Computed values

GGA-PBEsol run on Ba₂Cu₂CoO₂S₂ (I4/mmm, #139), at 12 GPa finished: cell length a = 3.747 Å, unit cell dimension c = 18.81 Å, density ρ = 7.001 g cm⁻³, mean distance to the closest neighbouring atom = 2.236 Å, shortest O–X distance (X in the first shell) = 1.874 Å, longest O bond length in the first coordination shell = 1.874 Å; vs experiment: Ba2Cu2CoO2S2 (I4/mmm) at ambient pressure: a = 4.064, c = 18.887 Å (298 K, time-of-flight neutron powder diffraction)
r2SCAN+rVV10 run on Sr₂Zn₂In₂Al₃Ga (C2, #5) finished: E_f = -0.34 eV/atom
LDA run on PbBrI (R3̄m, #166), +2% biaxial strain in the (0001) plane finished: atomic volume = 36.2 A^3/atom
r2SCAN+rVV10+SOC run on KCuInGaTe4 (I-4) (remark: doubtful: it relaxed to a cell whose proportions differ from the given one's by over 8%) finished: E_f = -0.44 eV/atom
LDA run on RbK₃Zn₂As₂H₂ (Pm, #6), -3.6% uniaxial strain along [001] finished: strain energy per atom = 2.238 meV/atom, uniaxial normal stress (compression negative) = -0.807 GPa
PET-OMAD-S (machine-learned potential) run on Sr₂ZnGa₃ (Pmm2, #25) finished: atomic volume = 24.9 A^3/atom
r²SCAN run on TaCr2 (Fd-3m), -2% uniaxial strain along [111] finished: DOS within ~0.2 eV of EF = 0.852 states/eV per atom, strain energy per atom = 4.379 meV/atom, uniaxial normal stress (compression negative) = -5.101 GPa
PET-MAD-S 1.6 (machine-learned potential) run on Rb₂SeF₆ (Fm3̄m, #225) finished: E_f = -2.41 eV/atom
r2SCAN+SOC run on TiNbPd₄ (Pmmm, #47) finished: DOS within ~0.2 eV of EF = 0.681 states/eV per atom
r²SCAN run on Cs₂SeF₂Cl₄ (I4/mmm, #139) finished: calculated Eg (direct) = 3.053 eV
mBEEF run on CdSiPAs (I2₁2₁2₁, #24) finished: atomic volume = 22.5 A^3/atom
GGA-PBEsol run on HfZr₂SiC₄ (P3m1, #156), +1.5% biaxial strain in the (11-20) plane finished: strain energy per atom = 5.495 meV/atom, average in-plane stress (tensile positive) = 4.078 GPa
rVV10 run on Mo₂SiP (P4mm, #99) finished: DOS within ~0.2 eV of EF = 0.387 states/eV per atom, mean Fermi velocity ⟨vF⟩ = 4.981 10⁵ m/s
HSE06 run on wolframite-type nickel molybdate (P2/c, #13) (remark: not the ground state) finished: atomic volume = 10.6 A^3/atom
GGA-PBEsol run on Ti2VSi3 (Amm2), +1.6% biaxial strain in the (100) plane, other dimensions held (remark: without LO-TO splitting) finished: ω_max(Γ) = 391 1/cm
r2SCAN+D3(BJ) run on LaIrH₆ (R3̄m, #166) finished: min. optical phonon freq. at Γ (imag. as negative) = 74.68 1/cm, average high-frequency dielectric constant = 6.233, directionally averaged long-wavelength refractive index = 2.497, Δn (ne − no) = 0.022